Simulation summary

[DFT-HSE06] As1 Ga1: calculated minimum direct band gap = 1.44 eV, calculated E_g^SOC = 1.32 eV [experimental value: band gap = 1.42 eV (cubic, direct)]
[DFT-HSE06] triclinic Ag8 B7 C32 Ir1 N32 [P1]: calculated minimum direct band gap = 4.61 eV
[DFT-HSE06] orthorhombic Ge1 Hg2 O4 [Pnma]: calculated minimum direct band gap = 1.48 eV
[DFT-HSE06] Ba3W2O9 [R-3m]: calculated minimum direct band gap = 4.17 eV
[r2SCANh] triclinic Hg1 O3 Te1 [P-1]: calculated minimum direct band gap = 3.68 eV, mass density = 7.90 g/cm³, ΔE vs. competing phases = 15 meV atom⁻¹ [experimental value: Hg1 O3 Te1 (phase not stated): density = 7.66 g/cm³]
[DFT-HSE06] spinel Ge3N4: calculated minimum direct band gap = 3.53 eV, calculated E_g^SOC = 3.46 eV, mass density = 6.62 g/cm³, ΔE vs. competing phases = 120 meV atom⁻¹ [experimental value: density = 6.57 g/cm³ (γ, spinel)]
[DFT-HSE06] monoclinic Cu1 Fe2 Li3 O6 [C2/m]: calculated minimum direct band gap = 2.11 eV
[DFT-HSE06] tetragonal As1 F1 Sr1 Zn1 [P4/nmm]: calculated minimum direct band gap = 1.49 eV
[r2SCAN+rVV10] tetragonal Al2 S2 Te1 [I41md]: calculated minimum direct band gap = 3.20 eV
[DFT-HSE06] triclinic Bi7 O18 Ta3 [P1]: calculated minimum direct band gap = 3.92 eV, calculated E_g^SOC = 3.39 eV, mass density = 9.18 g/cm³, ΔE vs. competing phases = 4 meV atom⁻¹ [experimental value: Bi7 O18 Ta3 (phase not stated): density = 9.395 g/cm³ (from XRD lattice parameters)]
[DFT-HSE06] TbCuW2O8 [P-1] (remark: 4f levels left out): calculated minimum direct band gap = 2.80 eV, calculated E_g^SOC = 2.70 eV
[DFT-HSE06] tetragonal Al2 Bi1 P1 [P-4m2]: calculated minimum direct band gap = 0.75 eV, calculated E_g^SOC = 0.09 eV
[DFT-HSE06] tetragonal perovskite SrHfO3: calculated minimum direct band gap = 5.78 eV, calculated E_g^SOC = 5.64 eV [experimental value: SrHfO3 (Pnma): band gap = 6.1 eV (film, spectroscopic ellipsometry); SrHfO3 (cubic perovskite, Pm-3m): band gap = 6.1 eV]
[DFT-HSE06] monoclinic Bi1 Sc1 Te3 [P21/m]: calculated minimum direct band gap = 1.38 eV, calculated E_g^SOC = 0.27 eV
[DFT-HSE06] orthorhombic O4 Pb3 [Pbam]: calculated minimum direct band gap = 2.57 eV
[DFT-HSE06] orthorhombic Al2 Ca1 F2 O8 Sr5 [Fmm2]: calculated minimum direct band gap = 6.41 eV
[DFT-HSE06] tetragonal Bi2 O4 Pd1 [P4/ncc]: calculated minimum direct band gap = 2.12 eV
[DFT-HSE06] PbBiO2Cl [Cmcm]: calculated minimum direct band gap = 3.02 eV [experimental value: optical gap = 2.45 eV (at an unstated temperature, by diffuse reflectance, on a powder)]
[DFT-HSE06] tetragonal Ca1 O5 Sr4 [I4/m]: calculated minimum direct band gap = 4.98 eV, mass density = 4.75 g/cm³, ΔE vs. competing phases = 18 meV atom⁻¹
[DFT-HSE06] monoclinic SnC6P2H18Cl4 [P21/c]: calculated minimum direct band gap = 4.44 eV
[HSE06+D3] tetragonal Cd1 Ga2 P4 Sn1 [I-42m]: calculated minimum direct band gap = 1.86 eV, calculated E_g^SOC = 1.83 eV, mass density = 4.67 g/cm³, ΔE vs. competing phases = 27 meV atom⁻¹
[HSE06+D3] triclinic I4 Pt4 Te3 [P-1]: calculated minimum direct band gap = 1.12 eV, calculated E_g^SOC = 0.92 eV, mass density = 8.86 g/cm³, ΔE vs. competing phases = 69 meV atom⁻¹
[r2SCANh] tetragonal Cd1 Te2 Zn1 [I-42d]: calculated minimum direct band gap = 1.94 eV, mass density = 5.69 g/cm³, ΔE vs. competing phases = 5 meV atom⁻¹
[DFT-HSE06] zinc blende BePo [F-43m]: calculated minimum direct band gap = 2.46 eV
[DFT-HSE06] BiS2 [C2/m]: calculated minimum direct band gap = 1.91 eV, calculated E_g^SOC = 1.24 eV [experimental value: optical gap = 1.1 eV (at an unstated temperature, by UV-Vis-NIR spectroscopy)]
[DFT-HSE06] hexagonal Ba4 Nb2 O9 [P63/m]: calculated minimum direct band gap = 5.22 eV, calculated E_g^SOC = 5.22 eV, mass density = 5.52 g/cm³, ΔE vs. competing phases = -23 meV atom⁻¹
[DFT-HSE06] trigonal As1 B1 Ba1 O5 [P3121]: calculated minimum direct band gap = 5.85 eV
[DFT-HSE06] monoclinic C6H4SBr2 [P21/c]: calculated minimum direct band gap = 3.42 eV, calculated E_g^SOC = 3.42 eV
[DFT-HSE06] tetragonal Mg1 Se4 Sn1 Tl2 [I-42m]: calculated minimum direct band gap = 1.07 eV, calculated E_g^SOC = 0.87 eV
[DFT-HSE06] orthorhombic Ga1 In2 Te4 Tl1 [I222]: calculated minimum direct band gap = 0.70 eV, calculated E_g^SOC = 0.57 eV, mass density = 6.48 g/cm³, ΔE vs. competing phases = 50 meV atom⁻¹
[DFT-HSE06] hexagonal Al1 In1 O3 [P63/mmc]: calculated minimum direct band gap = 4.44 eV
[DFT-HSE06] tetragonal Ag1 Cu1 Ge1 Te4 Zn1 [I-4]: calculated minimum direct band gap = 0.42 eV, calculated E_g^SOC = 0.19 eV, mass density = 5.84 g/cm³, ΔE vs. competing phases = 20 meV atom⁻¹